| crystal | space group | system | theory | remark | result | experimental value |
|---|---|---|---|---|---|---|
| FeSi-type RuSi | P213 | - | PBEsol | - | bulk modulus 231 GPa | - |
| BiMnS3 | C2/m | +0.75% biaxial strain in the (010) plane | rev-vdW-DF2 | - | longest distance from Bi to its first shell of neighbours 2.781 Å; strain normal to the (010) plane -0.608 % | - |
| Ca2TiBiO6 | Fm-3m | on the lattice of Sr2TiBiO6 | LDA | - | density of states within about 0.2 eV of the Fermi level 0.194 states/eV per atom | - |
| GeBi2Sb2Se7 | P3m1 | - | TASK | - | computed band gap 0.7 eV | - |
| CdHgTe2 | P3m1 | +1% uniaxial strain along [11-20] | r2SCAN | - | computed smallest direct gap 0.157 eV | - |
| MnFeNi2P2 | Pmn2_1 | +2% uniaxial strain along [100] | PBE | - | lattice constant a 3.563 Å; lattice constant b 5.613 Å; lattice constant c 6.710 Å; density 7.178 g/cm³; mean distance to the nearest neighbour 2.211 Å; shortest distance from Mn to its first shell of neighbours 2.268 Å | - |
| silver monobromide (AgBr) | - | isolated sheet | vdW-DF | - | ionization potential 6.6 eV | - |
| hcp elemental cadmium | - | at 3 GPa | PBEsol | - | lattice constant a 2.915 Å; density 9.241 g/cm³; mean distance to the nearest neighbour 2.915 Å; shortest distance from Cd to its first shell of neighbours 2.915 Å; longest distance from Cd to its first shell of neighbours 3.220 Å; change in volume -4.629 % | Cd (distorted hexagonal, P63/mmc) at ambient pressure: density 8.65 g/cm³; Cd (hexagonal close-packed, P63/mmc) at ambient pressure: a = 2.979, c = 5.617 Å |
| CdTi4P4S | I4/mmm | at 16 GPa | PBE | - | computed band gap 0.0 eV | - |
| In2S2Se | Cc | - | PET-MAD-S 1.6 (machine-learned potential) | - | shear modulus (Hill average) 21.95 GPa; Young's modulus (Hill average) 59.96 GPa; Poisson's ratio (Hill average) 0.366; longitudinal speed of sound in a polycrystal 4.429 km/s; transverse speed of sound in a polycrystal 2.037 km/s; elastic Debye temperature 238.9 K | - |
| HfSnSi2O8 | I-4m2 | - | PBEsol | - | lattice constant a 6.562 Å; lattice constant c 6.025 Å; density 6.163 g/cm³; mean distance to the nearest neighbour 1.721 Å; shortest distance from Sn to its first shell of neighbours 2.107 Å; longest distance from Sn to its first shell of neighbours 2.269 Å | - |
| Pt4GeSi3 | Pmc21 | +2% uniaxial strain along [010], other dimensions held | PET-OMAD-S (machine-learned potential) | - | energy relative to the unstrained cell 4.781 meV/atom; uniaxial stress, positive in tension 4.951 GPa | - |
| tetragonal rutile tin(IV) oxide | - | +1.5% shear strain between [100] and [001] | rigid-ion Morse (force field) | without LO-TO splitting | top optical phonon 858 cm⁻¹ | unstrained SnO2 (rutile, P42/mnm): highest zone-centre phonon 782 cm⁻¹ (single crystal, B2g, Raman active) |
| GeSi5N8 | Pm | +2% uniaxial strain along [010], other dimensions held | GFN1-xTB (tight binding) | - | computed smallest direct gap 3.978 eV | - |
| BaSrTiZrO6 | F-43m | -0.8% biaxial strain in the (001) plane | CHGNet 0.3.0 (machine-learned potential) | - | energy relative to the unstrained cell 1.585 meV/atom; mean in-plane stress, positive in tension -2.319 GPa | - |
| MnFe2Ni9 | P-3m1 | - | SevenNet-l3i5 (machine-learned potential) | without LO-TO splitting | top optical phonon 279 cm⁻¹ | - |
| CsYMoWO8 | P3m1 | - | PBE | - | lowest optical phonon at the zone centre (negative if imaginary) 30.81 cm⁻¹ | - |
| GeSi2 | I-4m2 | +2% uniaxial strain along [001] | GFN1-xTB (tight binding) | - | lowest optical phonon at the zone centre (negative if imaginary) 82.74 cm⁻¹ | - |
| RuNbN2 | P4/mmm | at 12 GPa | SCAN | - | volume 10 Å³ per atom | - |
| Al2PAs | R3m | +2.4% biaxial strain in the (0001) plane, other dimensions held | PBE | - | computed smallest direct gap 1.889 eV | - |
| LaH3 | Fm-3m | - | PBEsol | - | lowest optical phonon at the zone centre (negative if imaginary) 363.4 cm⁻¹ | - |
| Ti3MoCN3 | Amm2 | -3% biaxial strain in the (001) plane | PBEsol | - | lattice constant a 2.905 Å; lattice constant b 5.818 Å; lattice constant c 8.678 Å; density 6.648 g/cm³; mean distance to the nearest neighbour 2.039 Å; shortest distance from Mo to its first shell of neighbours 2.076 Å | - |
| indium mononitride (InN) | F-43m | - | PBE | - | volume 17 Å³ per atom | InN (P63mc): volume 15.39 Å³/atom (diffraction) |
| alpha-aluminum(III) oxide | R-3c | at 2 GPa | PBEsol | - | lattice constant a 4.762 Å; lattice constant c 12.98 Å; density 3.986 g/cm³; mean distance to the nearest neighbour 1.857 Å | Al2O3 (hexagonal, R-3c) at ambient pressure: density 4 g/cm³; Al2O3 (α, R-3c) at ambient pressure: a = 4.758, c = 12.991 Å |
| Na7LiB4O10 | P1 | +2% biaxial strain in the (001) plane, other dimensions held | TPSS | - | computed band gap 3.9 eV | - |
| CdZnTe2 | P-4m2 | - | PBE | - | lowest optical phonon at the zone centre (negative if imaginary) 43.84 cm⁻¹ | - |
| Fe2CoNi | Pmm2 | +3.6% shear strain between [001] and [010] | SevenNet-0 (machine-learned potential) | - | energy relative to the unstrained cell 0.949 meV/atom; shear stress 0.706 GPa | - |
| ReNb3S4Se4 | P3m1 | - | PBE | doubtful: it includes the strain energy of another functional's geometry | energy of formation -0.8 eV per atom | - |
| B3 silver monochloride | - | - | PBEsol | - | bulk modulus 39 GPa | AgCl (Fm-3m): bulk modulus 44.03 GPa |
| Ni4GeSi | P-6m2 | - | MS2 | doubtful: it includes the strain energy of another functional's geometry | energy of formation -0.4 eV per atom | - |
| GeSi2O6 | C2 | -1% uniaxial strain along [001] | rigid-ion Morse (force field) | - | volume 14 Å³ per atom | - |
| gallium monophosphide (GaP) | R-3m | - | PET-OMat-S (machine-learned potential) | - | shear modulus (Hill average) 46.75 GPa; Young's modulus (Hill average) 113.8 GPa; energy relative to the Pa-3 structure -35.77 meV/atom | GaP (F-43m): shear modulus 56.5 GPa, Young's modulus 139 GPa (polycrystal, 298 K) |